crystal; symmetry; system; theory; remark; result; experimental value
Co₄Pd₃; P3m1; Cd atom occupying a Pd lattice site (site 1 of 6), with 5.56% cadmium; DFT-r2SCAN; -; "a-axis length 2.652 Å; c-axis length 29.62 Å; doped-site bond distance d_avg, averaged over the 12 nearest neighbours 2.699 Å; change in average atomic volume 0.640 %"; -
SbSeCl; P2₁/m; -; rVV10; -; "a-axis length 6.048 Å; b-axis length 4.072 Å; c-axis length 7.050 Å; density 4.517 g/cm³; average nearest-neighbour interatomic distance 2.814 Å; mean separation ⟨d⟩ between antimony and its 6 closest neighbors 2.882 Å"; -
Sr₂Bi₂O₅; P2₁/c; Cd atom occupying a Bi lattice site, 1 of 8 replaced; DFT-r2SCAN; -; "a-axis length 7.240 Å; b-axis length 6.996 Å; c-axis length 6.222 Å; doped-site bond distance d_avg, averaged over the 4 nearest neighbours 2.274 Å; change in average atomic volume -0.642 %"; -
Ir₃Rh₃Pt₂Al₈; Fmm2; -; DFT-r2SCAN; doubtful: the k-mesh, or the interpolation on it, may be too coarse; "a-axis length 6.475 Å; b-axis length 8.203 Å; c-axis length 16.40 Å"; -
rock-salt GaN; Fm-3m; Br substituting for N, 1 in 27; DFT-r2SCAN; -; "a-axis length 4.285 Å; doped-site bond distance d_avg, averaged over the 6 nearest neighbours 2.407 Å; change in average atomic volume 4.899 %"; -
Mg₃Ag₂Ga₄Al₂; P3̄m1; -; DFT-r2SCAN; -; "a-axis length 4.378 Å; c-axis length 12.44 Å"; -
3R β-CuCNS; R3m; Mo substituting for Cu, 1 in 8; DFT-r2SCAN; -; "a-axis length 3.811 Å; c-axis length 16.31 Å; average distance from the dopant site to its nearest neighbor 1.988 Å; change in average atomic volume 0.815 %"; -
lithium metatantalate (LiTaO₃); Cmcm; -; DFT-PBEsol; -; "a-axis length 6.589 Å; b-axis length 7.527 Å; c-axis length 5.635 Å"; -
MgAlSbTe; Cm; -; DFT-PBEsol; -; "a-axis length 7.654 Å; b-axis length 4.419 Å; c-axis length 7.821 Å; density 3.993 g/cm³; average nearest-neighbour interatomic distance 2.701 Å; mean separation ⟨d⟩ between magnesium and its 4 closest neighbors 2.779 Å"; -
Mo6CoAg; Pm-3; Pt substituting for Ag, 1 in 4; DFT-PBEsol; -; "a-axis length 4.909 Å; doped-site bond distance d_avg, averaged over the 12 nearest neighbours 2.752 Å; change in average atomic volume -0.218 %"; -
melilite-type distrontium zinc disilicate; -; Pb atom occupying a Si lattice site, 1 of 8 replaced; DFT-HSE06; -; "a-axis length 8.065 Å; c-axis length 5.268 Å; doped-site bond distance d_avg, averaged over the 4 nearest neighbours 2.031 Å; change in average atomic volume 2.872 %"; -
MgMnAu₁₄; P4/mmm; -; DFT-r2SCAN; -; "a-axis length 5.828 Å; c-axis length 8.178 Å"; -
MgTi₂Mo; -; (110) slab, ≈9-Å-thick layer, indices in the ordered crystal's lattice basis; DFT-PBEsol; -; "a-axis length 4.546 Å; b-axis length 6.677 Å; average nearest-neighbour interatomic distance 2.649 Å; height difference Δz between the highest and lowest atoms 6.995 Å"; -
In₃Se; R3̄m; S atom occupying a Se lattice site, 1 of 7 replaced; DFT-r2SCAN; -; "a-axis length 3.974 Å; c-axis length 23.31 Å; doped-site bond distance d_avg, averaged over the 6 nearest neighbours 2.830 Å; change in average atomic volume -0.754 %"; -
V₃WAl₂C₂; P3m1; Mn atom occupying a vanadium lattice site (site 3 of 3), 1 of 12 replaced; DFT-r2SCAN; -; "a-axis length 2.920 Å; c-axis length 13.21 Å; doped-site bond distance d_avg, averaged over the 3 nearest neighbours 2.039 Å; change in average atomic volume -0.011 %"; -
LaScAl₂; Fm3̄m; Y atom occupying a Sc lattice site, 1 of 8 replaced; DFT-r2SCAN; -; "a-axis length 7.222 Å; doped-site bond distance d_avg, averaged over the 8 nearest neighbours 3.174 Å; change in average atomic volume 1.204 %"; -
GaAl₄P₂Sb₃; Cm; -; DFT-HSE06; -; "a-axis length 13.74 Å; b-axis length 4.162 Å; c-axis length 10.19 Å; density 3.963 g/cm³; average nearest-neighbour interatomic distance 2.488 Å; β (conventional cell) 119.6 deg"; -
LuCo3B2; P6/mmm; Sc substituting for Lu, 1 in 6; DFT-r2SCAN; -; "a-axis length 4.927 Å; c-axis length 2.948 Å; doped-site bond distance d_avg, averaged over the 20 nearest neighbours 2.859 Å; change in average atomic volume -0.585 %"; -
hexagonal Sb2Te; P-3m1; Lu substituting for Sb (site 1 of 3), 1 in 24; r2SCAN+D3(BJ); -; "a-axis length 4.318 Å; c-axis length 17.55 Å; doped-site bond distance d_avg, averaged over the 3 nearest neighbours 3.073 Å; change in average atomic volume -0.689 %"; -
Mg₂AgGeTe₄; I4̄2m; Ga atom occupying a Ge lattice site, 1 of 5 replaced; DFT-r2SCAN; -; "a-axis length 6.495 Å; c-axis length 12.56 Å; doped-site bond distance d_avg, averaged over the 4 nearest neighbours 2.646 Å; change in average atomic volume -0.626 %"; -
D019 WCo3; P63/mmc; Li substituting for Co, 1 in 18; DFT-r2SCAN; -; "a-axis length 5.062 Å; c-axis length 4.092 Å; doped-site bond distance d_avg, averaged over the 12 nearest neighbours 2.534 Å; change in average atomic volume -0.304 %"; -
Sc₅SbSe₄; Immm; -; DFT-r2SCAN; -; "a-axis length 3.924 Å; b-axis length 5.567 Å; c-axis length 19.60 Å; density 5.139 g/cm³; average nearest-neighbour interatomic distance 2.744 Å; shortest nearest-neighbor distance 2.725 Å"; -
In; Im-3m; Na substituting for In, 1 in 32; DFT-r2SCAN; -; "a-axis length 3.765 Å; doped-site bond distance d_avg, averaged over the 8 nearest neighbours 3.366 Å; change in average atomic volume -0.115 %"; -
Pt₂CuAl; P4/mmm; As atom occupying an Al lattice site, 1 of 8 replaced; DFT-r2SCAN; -; "a-axis length 3.960 Å; c-axis length 3.537 Å; doped-site bond distance d_avg, averaged over the 12 nearest neighbours 2.734 Å; change in average atomic volume 0.832 %"; -
BiSb₃Se₄Te₂; Cm; S atom occupying a Se lattice site (site 2 of 4), 1 of 12 replaced; rVV10; -; "a-axis length 7.353 Å; b-axis length 4.242 Å; c-axis length 19.60 Å; doped-site bond distance d_avg, averaged over the 3 nearest neighbours 2.748 Å; change in average atomic volume -0.543 %"; -
CV2; P-3m1; O substituting for C, 1 in 9; DFT-r2SCAN; -; "a-axis length 2.878 Å; c-axis length 4.485 Å; doped-site bond distance d_avg, averaged over the 6 nearest neighbours 2.040 Å; change in average atomic volume -0.296 %"; -
ZrTiMo₂C₄; P1̄; Ta atom occupying a Zr lattice site, 1 of 4 replaced; DFT-r2SCAN; -; "a-axis length 3.100 Å; b-axis length 5.412 Å; c-axis length 5.446 Å; doped-site bond distance d_avg, averaged over the 6 nearest neighbours 2.212 Å; change in average atomic volume -0.976 %"; -
CuSn₂S₄; Fd3̄m; -; DFT-r2SCAN; -; a-axis length 10.59 Å; -
Cu₈In; I4/mmm; -; DFT-r2SCAN; -; "a-axis length 7.798 Å; c-axis length 3.703 Å; density 9.191 g/cm³; average nearest-neighbour interatomic distance 2.502 Å; shortest nearest-neighbor distance 2.480 Å"; -
HfAuCuIn; F-43m; -; DFT-r2SCAN; -; "a-axis length 6.567 Å; density 12.99 g/cm³; average nearest-neighbour interatomic distance 2.844 Å; shortest nearest-neighbor distance 2.844 Å"; -
Co2Ge; Pnma; -; DFT-r2SCAN; -; "a-axis length 4.986 Å; b-axis length 3.822 Å; c-axis length 7.144 Å; density 9.294 g/cm³; average nearest-neighbour interatomic distance 2.359 Å; mean separation ⟨d⟩ between cobalt and its 13 closest neighbors 2.573 Å"; "a = 5.02, b = 3.82, c = 7.26 Å (orthorhombic Co2Si-type, XRD, on the paper's own axes); Co2Ge (hexagonal, P63/mmc): density = 8.91 g/cm³"
BaPt₂P; I4₁/amd; S atom occupying a P lattice site, 1 of 8 replaced; DFT-r2SCAN; -; "a-axis length 5.246 Å; c-axis length 15.22 Å; doped-site bond distance d_avg, averaged over the 4 nearest neighbours 2.374 Å; change in average atomic volume 0.066 %"; -